First-principles data

* Fe₂Y₃Ge₇ (#12): DFT-r2SCAN average volume per atom 18.6 Å³/atom
* OsHo₄Ge (#62): r2SCAN+rVV10 average volume per atom 24.0 Å³/atom
* Co₃O₅B ludwigite: r2SCAN+U average volume per atom 9.2 Å³/atom; vs experiment: volume = 9.47 Å³/atom (diffraction)
* Zr₆P₂O (#12): DFT (LDA) average volume per atom 16.9 Å³/atom